- 2H-CuScO₂ in No. 194: WC calculated energy gap 2.3 eV; vs measured: CuScO2 (3-layer polytype, R-3m): optical gap = 3.88 eV (powder, UV-vis absorption spectra)
- PdPt₆Ti in No. 123, under 5 GPa pressure: HSE06 calculated energy gap 0.0 eV
- magnesium germanium phosphide in No. 122: DSH calculated energy gap 2.2 eV; vs measured: MgGeP2 (sphalerite, F-43m): band gap = 2.0 eV
- MgZn2C3N6 in C2/m: PBEsol calculated energy gap 2.3 eV